Experimentally, YNbO4 (C2/c) has a volume of 12.22 Å³/atom (diffraction). Within r²SCAN, YNbO4 (space group P2/c) is found to have a cell volume per atom of 12.2 Å3/atom.
Within HSE, chromium niobium oxide (CrNbO₄) (space group Imma) is found to have a cell volume per atom of 10.6 Å3/atom.
Within r2SCAN+U, CsFeSiO₄ (space group F4̄3m) is found to have a cell volume per atom of 18.5 Å3/atom.
Measurements on SbOF (Pnma) find a volume of 16.62 Å³/atom (diffraction). L-SbOF was studied in r2SCAN+rVV10, where its cell volume per atom equals 16.1 Å3/atom.
Cs₃Ag₂AuBi₂ intermetallic (space group C2/m) was studied in GGA-PBE, where its cell volume per atom equals 40.6 Å3/atom.
Hf6NiGe2 (space group I4/m) was studied in r²SCAN, where its cell volume per atom equals 18.8 Å3/atom.
RuReO4 (space group Pc) was studied in r²SCAN, where its cell volume per atom equals 10.7 Å3/atom.
Within r2SCANh, RbMg6Se6Br (space group Imm2) is found to have a cell volume per atom of 27.9 Å3/atom.
Within r2SCAN+U+rVV10, RbCrCl3 (space group P21/c) is found to have a cell volume per atom of 25.6 Å3/atom.
manganese molybdenum nitride (MnMoN) (space group I4₁md) was studied in r²SCAN, where its cell volume per atom equals 11.6 Å3/atom.
Tl₈TeSe₃ (space group R3̄m) was studied in GGA-PBE, where its cell volume per atom equals 40.4 Å3/atom.
lutetium gallium aluminum oxide (Lu₂GaAlO₆) (space group P31m) was studied in HSE, where its cell volume per atom equals 11.6 Å3/atom.
Within r²SCAN, lanthanum cobalt arsenide (LaCo₅As₃) (space group Cmcm) is found to have a cell volume per atom of 14.8 Å3/atom.
Within r²SCAN, cesium gold oxide (CsAuO₂) (space group C2/c) is found to have a cell volume per atom of 25.0 Å3/atom.
WPN₃ (space group P6̄2m) was studied in r²SCAN, where its cell volume per atom equals 10.2 Å3/atom.
SbPO₄ (space group I4₁) was studied in r2SCAN+D4, where its cell volume per atom equals 12.1 Å3/atom.